monoclinic InSH (space group Pm) was studied in r²SCAN+D3(BJ), where its volume per atom equals 22 A^3/atom.

Within SevenNet-0 (machine-learned potential), LiIr2Si (space group Fm-3m) is found to have a volume per atom of 12 A^3/atom.

Within HSE06 hybrid DFT, Hf3Zr3PtPd (space group R-3) (2 + 2 superlattice) is found to have a volume per atom of 20 A^3/atom.

ScCoBC (space group Pmm2) (3 + 3 superlattice) was studied in MACE-MPA-0 (machine-learned potential), where its volume per atom equals 11 A^3/atom.

Within HSE06 hybrid DFT, trigonal AlGaN<sub>2</sub> (space group P3m1) ((3,3) superlattice) is found to have a volume per atom of 11 A^3/atom.

tetragonal CoIn<sub>2</sub> (space group P4/mmm) was studied in vdW-DF-cx, where its volume per atom equals 19 A^3/atom. Experimentally, CoIn2 (Fddd) has a volume of 18.46 Å³/atom (diffraction).

Within r2SCAN meta-GGA, Zr2SiGe (space group Pmc21) (1 + 1 superlattice) is found to have a volume per atom of 18 A^3/atom.

trigonal LaScAg<sub>2</sub>Cd<sub>2</sub>P<sub>4</sub> (space group P3m1) ((1,1) superlattice) was studied in HSE06 hybrid DFT, where its volume per atom equals 21 A^3/atom.

tetragonal ZrSnSe<sub>4</sub> (space group I-4) was studied in PET-OMat-S (machine-learned potential) (remark: doubtful: it relaxed to a cell whose proportions differ from the given one's by over 8%), where its volume per atom equals 35 A^3/atom.

Within r2SCAN meta-GGA, monoclinic InAl<sub>2</sub>NAsP (space group Pc) ((2,2) superlattice) is found to have a volume per atom of 19 A^3/atom.

Ni6SnSb (space group P-3m1) (2 + 2 superlattice) was studied in r2SCAN meta-GGA, where its volume per atom equals 13 A^3/atom.

Within DFT (PBEsol), monoclinic Ag<sub>4</sub>SiGeS<sub>2</sub>Te<sub>4</sub> (space group Cm) ((1,1) superlattice) is found to have a volume per atom of 26 A^3/atom.

Within MACE-MPA-0 (machine-learned potential), hexagonal BaNiS<sub>3</sub> (space group P6<sub>3</sub>/mmc) is found to have a volume per atom of 21 A^3/atom.

Within DFT (PBEsol), Ta2Pd (space group I4/mcm) is found to have a volume per atom of 17 A^3/atom.

Within DFT (PBEsol), orthorhombic Sc<sub>2</sub>AgMg (space group Cmcm) is found to have a volume per atom of 21 A^3/atom.

Within PET-OMat-S (machine-learned potential), orthorhombic Ba4SSeTe2 (space group Pmm2) is found to have a volume per atom of 40 A^3/atom.

Within r²SCAN-L, C15 YAl<sub>2</sub> is found to have a volume per atom of 20 A^3/atom.

trigonal Cs<sub>2</sub>Al<sub>2</sub>BiAsH<sub>2</sub> (space group P3m1) ((2,2) superlattice) was studied in TPSS, where its volume per atom equals 28 A^3/atom.

rhombohedral RbAlAsH (space group R3m) was studied in r2SCAN meta-GGA, where its volume per atom equals 23 A^3/atom.

Within HSE06 hybrid DFT, monoclinic MgZnPN<sub>3</sub> (space group Cm) ((1,1) superlattice) is found to have a volume per atom of 11 A^3/atom.

Within EAM (force field), cubic PtAg<sub>3</sub> (space group Pm-3m) is found to have a volume per atom of 16 A^3/atom.

Within r2SCAN meta-GGA, tetragonal YZn<sub>2</sub>Ga<sub>2</sub> (space group P4/nmm) is found to have a volume per atom of 18 A^3/atom.

Within DFT (PBEsol), tetragonal SrCu<sub>2</sub>O<sub>2</sub> (space group I4<sub>1</sub>/amd) is found to have a volume per atom of 14 A^3/atom.

Within PBEsol+D3(BJ), 4H-SnSe2 (space group P63mc) (remark: doubtful: it relaxed to a cell whose proportions differ from the given one's by over 8%) is found to have a volume per atom of 24 A^3/atom. Experiment gives SnSe2 (P-3m1) a volume of 25.74 Å³/atom (diffraction).

chalcopyrite MgSiAs<sub>2</sub> was studied in r²SCAN+D4, where its volume per atom equals 23 A^3/atom.

monoclinic Ir<sub>4</sub>SiGe (space group P2<sub>1</sub>/c) ((2,2) superlattice) was studied in DFT (PBEsol), where its volume per atom equals 14 A^3/atom.

Within PET-OMAD-S (machine-learned potential), tetragonal Sr<sub>2</sub>Pd<sub>4</sub>ZnGe<sub>3</sub> (space group P-4m2) is found to have a volume per atom of 19 A^3/atom.

Within r2SCAN meta-GGA, trigonal SrCaAu<sub>2</sub>Bi<sub>2</sub> (space group P3m1) ((2,2) superlattice) is found to have a volume per atom of 28 A^3/atom.

tetragonal Mn<sub>4</sub>Co<sub>2</sub>SnSi (space group P-4m2) ((2,2) superlattice) was studied in MACE-MPA-0 (machine-learned potential), where its volume per atom equals 12 A^3/atom.

Within DFT (PBEsol), orthorhombic LuScMn<sub>2</sub>Ru<sub>2</sub>Si<sub>2</sub>Ge<sub>2</sub> (space group C222) ((1,1) superlattice) is found to have a volume per atom of 16 A^3/atom.

Within HSE06 hybrid DFT, tetragonal Sc<sub>8</sub>FeRuCo<sub>2</sub> (space group P422) ((1,1) superlattice) is found to have a volume per atom of 19 A^3/atom.

Within r²SCAN+rVV10, MgZnO2 (space group P3m1) (1 + 1 superlattice) is found to have a volume per atom of 12 A^3/atom.